In experiments on Na3AlP2 (Ibam), a = 6.764, b = 13.176 Å (diffraction, on the paper's own axes). Within DFT-r2SCAN, Na3AlP2 (space group Ibam) is found to have a lattice parameter a of 6.743 Å, a unit-cell edge length b of 13.17 Å and a cell length c of 5.988 Å.

Within DFT-PBE, a film, in (100) orientation, of PtSi (~11 Å thick, outermost Si replaced by Ge) is found to have a mean density of states in a window of roughly ±0.2 eV centred on EF of 0.312 states/eV per atom.

Experiment gives WS2 (R3m) an ionisation energy of 5.74 eV (film, 1 layer). Within DFT (LDA), an atomically thin sheet of 2H-WS2 (space group P63/mmc) (2-layer-thick film) is found to have a valence band maximum below the vacuum level of 5.50 eV.

Within DFT-PBE, Zn at the Tl position (ZnTl) (site 5 of 5) in Li6CdTl5 (space group P3m1) (on 1 of 15 sublattice sites) is found to have a mean density of states in a window of roughly ±0.4 eV centred on EF of 0.352 states/eV per atom.

Pb3CdTe4 (space group R-3m) was studied in DFT-PBE (remark: doubtful: it includes the strain energy of another functional's geometry), where its formation energy equals -0.44 eV/atom.

Within DFT (LDA), a neutral vanadium antisite on the Sb site in SbVC2 (space group R3m) (pure-element reservoirs, 28-atom supercell) (remark: doubtful: it includes the strain energy of another functional's geometry) is found to have an energy of formation of -1.02 eV.

Within DFT-r2SCAN, Au at the Pt position (AuPt) (next to 3 Ge, 4 Pd and 3 Si) in ordered PtPdGe0.5Si1.5 (space group Pm) (12.5% Au substitution) is found to have a lattice parameter a of 5.661 Å, a unit-cell edge length b of 3.580 Å, a cell length c of 12.16 Å, an average distance from the impurity site to the 10 nearest atoms of 2.740 Å and a lattice volume change on a per-atom basis of 0.799 %.

A neutral vacant As site (VAs) (site 5 of 5) in InAl5PAs5 (space group Cm) (pure-element reservoirs, 36-atom supercell) was studied in MACE-MPA-0 (machine-learned potential), where its energy of formation equals 2.70 eV.

Within PET-OMAD-S (machine-learned potential), Tl3AsSe2S (space group Cm) is found to have a formation energy of -0.26 eV/atom.

Within optB86b-vdW, a neutral Si vacancy (next to 2 Ge and 2 Si) in SiGe (space group Cm) (30-atom cell, Ge-rich) (remark: doubtful: it includes the strain energy of another functional's geometry) is found to have an energy of formation of 2.69 eV.

ScGe2NbO8 (space group I-4m2) was studied in DFT (LDA), where its volume equals 10.9 Å³/atom.

Within DFT-PBEsol, the (11-20) facet of wurtzite InN (film 5.4 angstroms in thickness) is found to have a valence band maximum below the vacuum level of 5.26 eV.

Zn4SeS3 (space group P-43m) was studied in MACE-MPA-0 (machine-learned potential), where its longitudinal acoustic velocity (polycrystalline average) equals 4.980 km/s, its vt (polycrystal) equals 2.628 km/s and its θD from elastic constants equals 316.7 K.

Within DFT-PBE, the (100) facet of In2AlSb3 (space group I-4m2) (film 9.2 angstroms in thickness) is found to have a surface energy per unit area of 0.40 J/m2.

In the lab, EuZn2As2 (P-3m1) shows a = 4.209, c = 7.175 Å (trigonal layered, single crystal, single-crystal X-ray diffraction). Within DFT-PBEsol, EuZn2As2 (space group P-3m1) is found to have a lattice parameter a of 4.170 Å, a cell length c of 6.900 Å, a density ρ of 6.914 g/cm3, a mean distance to the closest neighbouring atom of 2.609 Å and an average distance from As to its 4 nearest neighbors of 2.525 Å.

A neutral native H interstitial (H_{i}) in Mg2AsH (space group P4/mmm) (pure-element reservoirs, 32-atom supercell) was studied in PET-OMat-S (machine-learned potential), where its energy of formation equals 1.29 eV.

Within DFT-PBEsol, Hf2ZrTiO8 (space group C222) (remark: doubtful) is found to have a hole effective mass mh* harmonically averaged over directions of 2.791 m_e.

In the lab, SiO2 (P3221) shows a volume of 12.55 Å³/atom (diffraction). Within DFT-PBEsol, quartz (SiO2) (space group P3221) is found to have a volume of 12.8 Å³/atom.

A neutral vacant O site (VO) in brucite (H2MgO2) (45-atom supercell) was studied in HSE06@PBE, where its calculated width of the largest electronic gap close to EF equals 6.158 eV and its calculated HOMO-LUMO gap equals 6.158 eV.

The (010) facet of AlBN2 (space group Pmc21) (film 15.0 angstroms in thickness) was studied in PW91, where its valence band maximum below the vacuum level equals 5.26 eV.

ordered Sc0.5In0.5N (space group P4/mmm) was studied in DFT-HSE06, where its calculated width of the largest electronic gap close to EF equals 1.666 eV and its calculated HOMO-LUMO gap equals 1.666 eV.

Pb2Sb3AsO12 (space group P312) was studied in DFT (LDA) (remark: doubtful: it includes the strain energy of another functional's geometry), where its excess enthalpy over a mechanical mixture of P-31m PbAs2O6 and P-31m PbSb2O6 equals 15.44 meV atom⁻¹.

ordered Sb2S1.5Se1.5 (space group P21/m) was studied in DFT-r2SCAN (remark: doubtful: it includes the strain energy of another functional's geometry), where its formation energy equals -0.29 eV/atom.

When PtSn4 (orthorhombic PtSn4, Ccce) is measured, the work function is 4.7 eV (film, (010) face, photoemission secondary electron cut-off). Within DFT (LDA), the (001) surface of PtSn4 (space group Ccce) (13.1 Å film) is found to have a work function of 4.42 eV.